First-principles data

According to r²SCAN+D3(BJ), AlSBr (R3m) has a formation energy of -1.36 eV atom⁻¹.

At the PBEsol level, Zn6IrCdBa (P3m1) shows a volumetric mass density of 8.492 g/cm³, an average nearest-neighbor distance ⟨dNN⟩ of 2.717 Å, a unit-cell parameter a of 5.477 Å, a lattice parameter c of 6.279 Å and an avg. NN distance at the Cd site (18 neighbors) of 3.317 Å.

At the HSE06 level, VTi2Si3C6 (P3m1) (at 6 GPa) shows a density of electronic states g(E) within roughly 0.4 eV on either side of the Fermi level of 0.177 states/eV per atom.

At the HSE06 level, CoPt (P4/nmm) shows a magnetic moment of 1.20 μ_B/atom. Experiment gives CoPt (P4/mmm) a saturation moment per atom of 1.2 μB (magnetization).